HfZrTi2O8 (I-4) was studied in revPBE, where its calculated band-gap energy equals 3.21 eV. Within DFT (LDA), YB6 (Pm-3m) is found to have an atomic volume of 9.5 Å³/atom. Within revPBE+D3(BJ), wurtzite aluminum arsenide ((0001) biaxial strain, ε = +3%) is found to have a frequency of the lowest Γ-point optical mode (negative values denote imaginary frequencies) of 69.07 cm-1. CdZnSn2O6 (R3, No. 146) (ordered, space group R3, 100% unlike pairs) was studied in r²SCAN+rVV10, where its atomic volume equals 11.8 Å³/atom. Within DFT-r2SCAN, ordered PdGe0.5Si0.5 (Pmn2_1, No. 31) ((001) biaxial strain, ε = +0.75%) is found to have a density of electronic states g(E) within roughly 0.2 eV on either side of the Fermi level of 0.231 states/eV per atom, an energy difference ΔE with respect to the unstrained lattice of 1.006 meV/atom and a direction-averaged in-plane stress σ_ip (positive for tension) of 1.499 GPa. A 2D sheet of HfPtS2Se2 (in-plane ε_xx = ε_yy = +3.2%) was studied in DFT-r2SCAN, where its average in-plane stress (tensile positive) equals 2.375 N/m. Ge2ZrTiO6 (Pmm2) was studied in SevenNet-0 (machine-learned potential), where its frequency of the lowest Γ-point optical mode (negative values denote imaginary frequencies) equals -188.9 cm-1. Y2Si3N4O3 (P-421m) was studied in DFT-PBE, where its density ρ equals 4.216 g/cm3, its ⟨d_NN⟩ equals 1.804 Å, its lattice parameter along the a axis equals 7.640 Å, its cell length c equals 4.940 Å and its mean bond length between the Y site and its 9 nearest neighbours equals 2.565 Å. Experiment gives it a = 7.599, c = 4.911 Å (time-of-flight neutron powder diffraction). LiRhAl2 (Fm-3m, No. 225) ((001) biaxial strain, ε = +2%) was studied in DFT-PBEsol, where its atomic volume equals 13.6 Å³/atom. As measured, unstrained LiRhAl2 (Fm-3m) has a volume of 13.35 Å³/atom (diffraction). InGa2BP4 (P3m1, No. 156) (ordered, space group P3m1, 30% unlike pairs) was studied in PET-MAD-S 1.6 (machine-learned potential), where its atomic volume equals 19.3 Å³/atom. rutile SnO2 (P42/mnm) was studied in LDA+U, where its calculated band-gap energy equals 0.60 eV. In the lab, it shows a band gap of 3.6 eV (300 K, optical). Within HSE06@PBE, Cd3SeTe2 (P3m1, No. 156) is found to have a calculated minimum vertical band gap of 0.921 eV. Within GW (G0W0 from PBE), ZrSnS2Se2 (P3m1, No. 156) is found to have a calculated band-gap energy of 1.07 eV. GaAlO3 (R3) (+2% biaxial strain in the (0001) plane) was studied in LAK, where its calculated minimum vertical band gap equals 4.664 eV. When GaAlO3 (alloy, R-3c) is measured, the band gap is 6.45 eV (film, XPS energy-loss onset). Within PBE+D3, InGa3Te4 (P3m1) (on the lattice of InGa3Se4) is found to have a calculated minimum vertical band gap of 1.462 eV. Within DFT-r2SCAN, Li2Fe3TeO8 (P63mc) (+2.25% biaxial strain in the (0001) plane) is found to have a calculated band-gap energy of 0.00 eV. Within DFT-PBEsol, PtTiSi (F-43m, No. 216) (remark: doubtful) is found to have a density of electronic states g(E) within roughly 0.2 eV on either side of the Fermi level of 0.936 states/eV per atom and a spin polarization near the Fermi level of 37.73 %. Within DFT-PBE, SrSnO3 (P4/mbm) (+0.8% biaxial strain in the (001) plane) is found to have an energy difference ΔE with respect to the unstrained lattice of 1.173 meV/atom and a direction-averaged in-plane stress σ_ip (positive for tension) of 1.908 GPa. orthorhombic SZO (Pnma, No. 62) was studied in RPBE, where its average electron effective mass equals 0.67 m_0. Within DFT-PBEsol, PtCuGe2 (Pnnm) is found to have an E_f of -0.26 eV per atom. Within DFT-PBE, SiO2 (Ima2) is found to have an E_f of -2.80 eV per atom. Experimentally, SiO2 (cristobalite) has a formation enthalpy of -909.5 kJ/mol (298 K, marked uncertain). Within DFT (LDA), ordered Ta0.5Nb0.5Cl4 (P422, No. 89) (remark: doubtful: it includes the strain energy of another functional's geometry) is found to have an E_f of -1.49 eV per atom. Cr2F5 (C2/c) was studied in DFT-PBE, where its Hill-averaged shear modulus G_H equals 28.83 GPa, its E_Hill equals 70.29 GPa and its maximum site-projected spin moment equals 2.973 μB. Experimentally, Cr2F5 (C2/c) has an ordered moment of 3.59 μB (for Cr, 2 K, neutron powder diffraction). Within DFT-r2SCAN, AgCu2Al3 (P2/m) (+0.75% shear strain between [100] and [010]) is found to have a density of electronic states g(E) within roughly 0.2 eV on either side of the Fermi level of 0.293 states/eV per atom, an energy difference ΔE with respect to the unstrained lattice of 0.100 meV/atom and a tangential stress of 0.268 GPa. Within GFN1-xTB (tight binding), ordered In0.4Ga0.6P (R3m, No. 160) is found to have an atomic volume of 23.7 Å³/atom. Within SevenNet-0 (machine-learned potential), Pb3CdS4 (Pmmm, No. 47) is found to have a bulk elastic modulus of 54 GPa. LiAgS (P4/nmm, No. 129) was studied in MACE-MPA-0 (machine-learned potential), where its C44 equals 3.83 GPa, its ν (Hill average) equals 0.417, its polycrystalline longitudinal sound velocity equals 3.643 km/s, its polycrystalline shear wave velocity equals 1.373 km/s and its Debye temperature Θ_D from the average sound velocity equals 182.3 K. Within DFT-PBE, Ag9InSnSb (P4mm, No. 99) (+1.6% axial strain in the [110] direction) is found to have an atomic volume of 19.5 Å³/atom. Within DFT-PBEsol, MgCo4O5 (I-4m2, No. 119) (remark: doubtful) is found to have a spin polarization near the Fermi level of -37.79 %. NbTiSi2 (Pmmm, No. 47) was studied in DFT-PBEsol, where its density of electronic states g(E) within roughly 0.2 eV on either side of the Fermi level equals 0.606 states/eV per atom and its Fermi velocity averaged over the Fermi surface equals 4.486 10⁵ m/s. Within DFT-r2SCAN, La2CoSnO6 (Fm-3m, No. 225) (external pressure of 10 GPa) is found to have a net magnetic moment μ of 0.29 μ_B/atom. Within DFT-PBE, Mg2C2O3Se3 (C2, No. 5) is found to have an average Se-site bond length (first coordination sphere) of 1.945 Å.